Simulation summary

Calculations on a two-dimensional (2D) nanosheet of Bi1 Sb1 Te3 with PBEsol yield an E_vac − E_VBM of 5.16 eV. With r²SCAN, we obtain for Hf3 O8 Zr1 in P1, triclinic a computed smallest valence-to-conduction band gap at the same k-point of 4.901 eV. With PBE, we obtain for Li8 O1 Se3 in Pm-3m, cubic a computed smallest valence-to-conduction band gap at the same k-point of 2.447 eV. Calculations on Al1 B1 N2 in P3m1, trigonal (under biaxial strain of -3% in the (0001) plane) with r²SCAN yield a volume of 7.7 Å³ per atom. Calculations on BaTiO3 in Amm2 with r²SCAN0 yield a computed smallest valence-to-conduction band gap at the same k-point of 5.071 eV. In experiments on BaTiO3 (tetragonal, P4mm), the smallest direct gap is 3.13 eV (single crystal, 298 K, from k^2 extrapolation, optical absorption edge). With LDA, we obtain for Ni2 P2 S3 Se3 in R3, rhombohedral a largest atomic spin magnetic moment of 0.931 Bohr magnetons. With GW (G₀W₀@PBE), we obtain for CdI2-type HfS2 (under biaxial strain of -0.5% in the (0001) plane) a computed energy gap of 1.73 eV. When unstrained HfS2 (CdI2-type layered hexagonal, P-3m1) is measured, the band gap is 2.01 eV (single crystal, 300 K, optical absorption). Calculations on PbGe in F-43m (on the lattice of SnGe) with PET-OMAD-S (machine-learned potential) yield a Hill shear modulus of 8.79 GPa, a Young's modulus (Voigt–Reuss–Hill average) of 25.26 GPa, a C11 of 72.36 GPa, a C12 of 62.90 GPa and a C44 of 13.31 GPa. Calculations on Bi1 Cr1 K1 O3 in Imm2, orthorhombic with PBEsol yield a density of states N(E) averaged over approximately E_F ± 0.2 eV of 0.262 states/eV per atom, an electron spin polarization in an energy window around E_F of 37.86 % and a largest atomic spin magnetic moment of 2.082 Bohr magnetons. With PBEsol, we obtain for Ta3Al in Pm-3n an E_form of -0.11 eV per atom. Experimentally, Ta3Al (phase not stated) has a formation enthalpy of -37.2 kJ/mol (298 K, Knudsen effusion mass spectrometry). Calculations on Ga1 Li3 Sr1 Te4 in P-43m, cubic with PBEsol yield a lattice parameter along the a axis of 6.521 Å, a crystal density of 4.124 g cm⁻³ and an average distance from each atom to its closest neighbor of 2.761 Å. With PBEsol, we obtain for Se1 Te5 Zn6 in P3m1, trigonal a volume of 26.9 Å³ per atom. With LDA, we obtain for spinel Ni2GeO4 (under biaxial strain of -0.75% in the (001) plane) a net magnetization of 0.57 Bohr magnetons per atom. Calculations on Zr3Si3N8 in R3 (+0.8% uniaxial strain along [0001]) with SevenNet-l3i5 (machine-learned potential) yield a volume of 12.0 Å³ per atom. Calculations on VAsCl in P3m1 (+3% biaxial strain in the (0001) plane, other dimensions held) with PBE+D3(BJ) yield a density of states N(E) averaged over approximately E_F ± 0.2 eV of 0.701 states/eV per atom, an electron spin polarization in an energy window around E_F of 2.99 %, a largest atomic spin magnetic moment of 0.523 Bohr magnetons, a strain energy per atom of 15.08 meV/atom and a mean biaxial stress (tension positive) of 4.509 GPa. With SevenNet-0 (machine-learned potential), we obtain for Ba2 Hf1 O6 Zr1 in P4/mmm, tetragonal a C44 of 85.67 GPa. Calculations on Ge5 Si3 Sn2 in Cm, monoclinic (under biaxial strain of +2.4% in the (100) plane) with PBEsol yield a strain energy per atom of 11.78 meV/atom and a mean biaxial stress (tension positive) of 3.218 GPa. With PBE, we obtain for Co2 Fe5 in C2/m, monoclinic (remark: doubtful: it includes the strain energy of another functional's geometry) an E_form of -0.01 eV per atom. With PBE, we obtain for C2 Fe2 Y1 in Fddd, orthorhombic an E_form of -0.28 eV per atom. Calculations on Cu1 Ir1 Mn2 in C2/m, monoclinic (in the Mn2IrPd lattice) with r²SCAN+rVV10 yield a density of states N(E) averaged over approximately E_F ± 0.4 eV of 0.645 states/eV per atom and a largest atomic spin magnetic moment of 3.686 Bohr magnetons. With PBEsol, we obtain for B-Ta2O5 ([001], [010] shear strain component = +2.25%) an orientationally averaged effective hole mass (harmonic average) of 3.922 m_0, a strain energy per atom of 2.585 meV/atom and a shear component of the stress tensor of 3.056 GPa. With PBE, we obtain for Bi1 Hg1 O2 in P63/mmc, hexagonal (at 6 GPa) a density of states N(E) averaged over approximately E_F ± 0.2 eV of 0.534 states/eV per atom. With PBEsol, we obtain for Be2Zn3S4Se in R3m (+2.4% uniaxial strain along [11-20]) a c-axis length of 45.19 Å, a crystal density of 3.897 g cm⁻³, an average distance from each atom to its closest neighbor of 2.197 Å, a shortest Be–neighbor distance in the first coordination shell of 2.081 Å, a maximum distance from Be to its first-shell neighbors of 2.271 Å and an average lateral strain of -0.644 %. With LDA, we obtain for Ga1 In1 O3 in Cm, monoclinic ([001] axis strained uniaxially by +3%) a volume of 11.8 Å³ per atom. Experimentally, unstrained Ga1 In1 O3 (P63/mmc) has a volume of 11.42 Å³/atom (diffraction).